First-principles data

trigonal TaAl<sub>2</sub>C<sub>3</sub> in P-3m1, -1% (10-10) biaxial strain
functional: MACE-MPA-0 (machine-learned potential)
lowest q = 0 optical phonon frequency ν<sub>opt</sub> (minus sign if imaginary): 80.31 cm^-1

orthorhombic MoTi<sub>2</sub>Nb<sub>2</sub>Ta in Cmmm
functional: r2SCAN
density: 8.957 g/cc
mean nearest-neighbour (NN) spacing: 2.784 Å
a-axis lattice constant: 3.238 Å
lattice parameter b: 4.647 Å
lattice parameter c: 13.76 Å
Ti-site bond length averaged over the 8 nearest neighbours: 2.837 Å

Sc2ZnSnO6 in R3, -2% uniaxial strain along [0001]
functional: r2SCAN
lowest q = 0 optical phonon frequency ν<sub>opt</sub> (minus sign if imaginary): 123.4 cm^-1
ε<sub>∞</sub> (isotropic average): 4.301
static refractive index n(0) averaged over directions: 2.074
extraordinary minus ordinary refractive index: -0.073

tetragonal ZnCsRbO<sub>2</sub> in I4mm
functional: HSE06
E<sub>f</sub>: -1.23 eV per atom

PtIn2 in Fm-3m
functional: r2SCAN
bulk modulus: 109 GPa

AsGaS4 in I-4, no. 82
functional: PBEsol
G<sub>Hill</sub>: 13.80 GPa
modulus of elasticity (Hill average): 33.78 GPa
elastic modulus C<sub>11</sub>: 37.14 GPa
elastic modulus C<sub>12</sub>: 0.29 GPa
elastic modulus C<sub>13</sub>: 22.62 GPa

tetragonal FeCuBaYO<sub>5</sub> in P4mm, +2% [001] uniaxial strain, lateral dimensions fixed
functional: PBEsol
remark: not the ground state
magnetization M: 0.49 μB/atom

4H-metallic silver
functional: LDA
average volume per atom: 16.1 Å^3/atom
observed: volume 18.04 Å³/atom (diffraction)